* Au2SnTe3 (Cmc21): DFT (LDA) N(E) within ~0.4 eV of EF 0.369 states/eV per atom
* Sr2MgBi2 (Cmc21): DFT-r2SCAN atomic volume 36.0 Å³ per atom
* BaAl2Se2Te2 (Cccm): DFT-r2SCAN static k value 9.5
* YSbS3 (P21/m): r2SCAN+SOC atomic volume 23.3 Å³ per atom
* MgAg2SiTe4 (I-42m), -3% biaxial strain in the (100) plane, other dimensions held: B1WC computed E_gap 1.53 eV
* InAsO2 (R-3m): DFT-PBEsol formation enthalpy -1.09 eV per atom
* VCoGe (P63/mmc), -2.4% biaxial strain in the (0001) plane, other dimensions held: DFT-r2SCAN (remark: doubtful: the average over energy may be far from the value at the Fermi level itself, and can even change the other way) N(E) within ~0.2 eV of EF 0.936 states/eV per atom
* InBi (F-43m): DFT-r2SCAN highest Γ-point phonon frequency of the simulation cell 144.4 cm^-1, Poisson's ratio (Hill) 0.302, polycrystalline longitudinal elastic wave velocity vl 2.891 km s⁻¹, transverse elastic wave velocity in the polycrystal 1.540 km s⁻¹, Debye temperature from elastic constants 151.6 K; vs experiment: InBi (P4/nmm): Debye temperature = 139.8 K (calorimetric, low-temperature specific heat)
* SrMg2H6 (P-31m): DFT-HSE06 atomic volume 13.0 Å³ per atom
* InCuHfSe3 (Cmcm): DFT-HSE06 (remark: doubtful: it includes the strain energy of another functional's geometry) formation enthalpy -0.92 eV per atom
* In2GaBSb3P (Pmm2): DFT-HSE06 formation enthalpy 0.00 eV per atom
* GaBNAs (P-6m2), at 0.5 GPa: rev-vdW-DF2 lowest optical-branch frequency at the BZ center (negative for an imaginary mode) 31.61 cm^-1
* ordered Sc0.5Al0.5N (Pmmm): DFT-PBEsol (remark: without LO-TO splitting) highest-frequency Γ mode without LO–TO splitting 746 cm^-1
* Be2SiCN4 (I212121): PET-MAD-S 1.6 (machine-learned potential) formation enthalpy -0.80 eV per atom
* Y2AlN3 (Immm), +2.4% biaxial strain in the (010) plane: optB86b-vdW atomic volume 13.1 Å³ per atom
* MgLa2Y (P4mm), -0.8% biaxial strain in the (001) plane: DFT (LDA) atomic volume 29.2 Å³ per atom
* Zn3STe2 (Imm2): BEEF-vdW Debye temperature from elastic constants 241.7 K
* Zn4La (I4/mmm): PET-MAD-S 1.6 (machine-learned potential) formation enthalpy -0.32 eV per atom; vs experiment: Zn4La (Cmcm): formation enthalpy = -162 kJ/mol (give or take 0.031, at 298 K, by solution calorimetry in tin)
* Al4GeHfO10 (Amm2), at 2.5 GPa: DFT-PBEsol (remark: without LO-TO splitting) highest-frequency Γ mode without LO–TO splitting 882 cm^-1
* TiWS2Se2 (P-3m1), at 6 GPa: r2SCAN+D3(BJ) atomic volume 17.7 Å³ per atom
* TiTa4 (R-3m), -3.6% biaxial strain in the (0001) plane, other dimensions held: mBEEF N(E) within ~0.2 eV of EF 1.413 states/eV per atom, E(ε) − E(0) 65.63 meV per atom, average in-plane stress (σxx + σyy)/2 (tensile > 0) -17.45 GPa
* TiHfTaGe6 (P2): DFT-r2SCAN formation enthalpy -0.34 eV per atom
* LiScRhSb (F-43m): DD-r2SCANH computed E_gap 1.20 eV
* Sc4O2SbTe (P-6m2): DFT-HSE06 (remark: doubtful: it includes the strain energy of another functional's geometry) formation enthalpy -1.79 eV per atom
* CuSi2 (P4/mmm): rVV10 atomic volume 14.6 Å³ per atom
* Ca4Mg2Sb3As (Cm): PET-MAD-S 1.6 (machine-learned potential) formation enthalpy -1.12 eV per atom
* Y2NiZnC (P4/mmm): MACE-MPA-0 (machine-learned potential) formation enthalpy -0.38 eV per atom
* LaTaNbRu3 (I4/mmm): DFT-PBEsol bulk modulus 170 GPa
* Y2IrSi (Amm2), -2% uniaxial strain along [001]: DFT-r2SCAN lattice parameter a 3.995 Å, cell parameter along the b axis 4.203 Å, unit-cell edge length c 10.43 Å, calculated density 7.550 g/cm^3, ⟨dNN⟩ 2.719 Å, shortest Ir nearest-neighbour distance 2.465 Å
* Ba2In2O5 (Ima2), +1.2% uniaxial strain along [100]: PET-MAD-S 1.6 (machine-learned potential) E(ε) − E(0) 0.704 meV per atom, σ_uniaxial (tensile > 0) 1.078 GPa
* CaAlLaAg (P4mm): WC (remark: doubtful: it includes the strain energy of another functional's geometry) formation enthalpy -0.27 eV per atom
* PtSiP2 (P-4m2): PET-OMat-S (machine-learned potential) isotropic shear modulus μ (Hill approximation) 29.50 GPa, aggregate Young's modulus Y (VRH) 81.52 GPa, second-order elastic constant C11 157.6 GPa, second-order elastic constant C12 70.37 GPa, second-order elastic constant C13 101.7 GPa, second-order elastic constant C33 190.1 GPa